Calculated properties

formula & symmetry & case & method & remark & result & experimental value \\
\hline
Ni5SiAs & P4/mmm & +1% uniaxial strain along [001], other dimensions held & r2SCAN meta-GGA & - & lowest zone-center optical phonon frequency (negative if imaginary) 145.5 1/cm & - \\
Ni2Co3Ru & P3m1 & - & DFT (PBEsol) & - & D(E) averaged from about 0.2 eV below to about 0.2 eV above E_F 1.140 states/eV per atom; spin polarization near E_F -49.61 %; Hill shear modulus 115.9 GPa; isotropic Young's modulus in the Voigt–Reuss–Hill (VRH) scheme 301.0 GPa; C11 421.5 GPa; C12 187.2 GPa & - \\
OsTlOCl4 & C2/m & +1% biaxial strain in the (100) plane & HSE06 hybrid DFT & - & D(E) averaged from about 0.2 eV below to about 0.2 eV above E_F 0.302 states/eV per atom & - \\
AuLiH2 & R-3m & +3% uniaxial strain along [0001] & B1WC & - & calculated minimum vertical band gap 1.265 eV & - \\
Ge2STe3 & Cm & +0.8% biaxial strain in the (001) plane & r2SCAN+D3(BJ) & doubtful: a label or description may not fit the structure that was computed & calculated electronic band gap 0.28 eV & - \\
Ba4Sb2O & I4mm & on the lattice of Sr4Sb2O & DFT (PBEsol) & doubtful: the gap is so narrow that the bands may be crossed or inverted & calculated electronic band gap 0.11 eV & - \\
In2Ga3AsBi4 & Imm2 & - & r2SCAN meta-GGA & - & ρ 6.891 g/cm^3; average nearest-neighbour interatomic distance 2.723 angstrom; a-axis length 4.500 angstrom; b lattice parameter 4.513 angstrom; lattice constant c 32.03 angstrom; mean Bi-site bond distance (CN = 4) 2.799 angstrom & - \\
CuSc2Mg2 & I4/mmm & -0.5% uniaxial strain along [100] & r2SCAN+rVV10 & - & V/N 20.5 Å^3/atom & - \\
ScRbTe2 & R-3m & - & DFT-LDA & doubtful: it includes the strain energy of another functional's geometry & formation energy per atom -1.25 eV atom⁻¹ & - \\
Ru2TaMg & Fm-3m & - & PET-OMAD-S (machine-learned potential) & - & Hill shear modulus 91.05 GPa; isotropic Young's modulus in the Voigt–Reuss–Hill (VRH) scheme 237.2 GPa; C11 320.8 GPa; C12 139.6 GPa; C44 91.36 GPa; VRH Poisson's ratio 0.302 & - \\
KRbTe & F-43m & - & r2SCAN meta-GGA & - & formation energy per atom -1.21 eV atom⁻¹ & - \\
TiZrNSe & R3m & on the lattice of ZrTiCSe & HSE06 hybrid DFT & - & D(E) averaged from about 0.2 eV below to about 0.2 eV above E_F 0.430 states/eV per atom; mean Fermi velocity ⟨v_F⟩ 5.185 10⁵ m/s & - \\
Ni2AlMo3 & P3m1 & - & PET-OMat-S (machine-learned potential) & - & V/N 14.2 Å^3/atom & - \\
Cd5Hg3S8 & R3m & - & PET-MAD-S 1.6 (machine-learned potential) & - & bulk modulus K 58 GPa & - \\
GaAlTe2 & Cm & - & r2SCAN+D3(BJ) & - & calculated electronic band gap 1.67 eV & - \\
Al2In3P3As2 & R3m & - & HSE06 hybrid DFT & - & calculated minimum vertical band gap 1.467 eV & - \\
Ba2CaWO6 (barium calcium tungstate) & C2/m & +2% uniaxial strain along [001] & PET-OMat-S (machine-learned potential) & - & V/N 15.6 Å^3/atom & unstrained Ba2CaWO6 (I4/m): volume = 14.76 Å³/atom (diffraction) \\
AgCrTe4 & P2/m & - & DFT (PBEsol) & not the ground state & net spin moment 0.44 μB/atom & - \\
Al2PtRh & Pmmm & - & r2SCAN+SOC & - & D(E) averaged from about 0.2 eV below to about 0.2 eV above E_F 0.284 states/eV per atom; mean Fermi velocity ⟨v_F⟩ 7.249 10⁵ m/s; relative total energy (I4/mmm phase taken as zero) 9.64 meV atom⁻¹ & - \\
OsSi4Sb4 & P1 & - & r2SCAN meta-GGA & - & ρ 6.333 g/cm^3; average nearest-neighbour interatomic distance 2.468 angstrom; a-axis length 5.510 angstrom; b lattice parameter 6.268 angstrom; lattice constant c 6.848 angstrom; mean Sb-site bond distance (CN = 4) 2.641 angstrom & - \\
Pt2FeMg & P4/mmm & +1% biaxial strain in the (001) plane, other dimensions held & SevenNet-l3i5 (machine-learned potential) & doubtful: it relaxed to a cell whose proportions differ from the given one's by over 8% & lowest zone-center optical phonon frequency (negative if imaginary) 64.73 1/cm & - \\
Pb2GeSSe5 & P3m1 & - & r2SCAN meta-GGA & doubtful: it includes the strain energy of another functional's geometry & formation energy per atom -0.07 eV atom⁻¹ & - \\
Ru2AlTi & C2/m & - & HSE06 hybrid DFT & - & D(E) averaged from about 0.4 eV below to about 0.4 eV above E_F 0.444 states/eV per atom; highest Gamma-point phonon wavenumber of the calculated cell 347.7 1/cm & - \\
ZnCu2GeTe4 & I-4 & +1% biaxial strain in the (110) plane & BEEF-vdW & - & V/N 29.2 Å^3/atom & - \\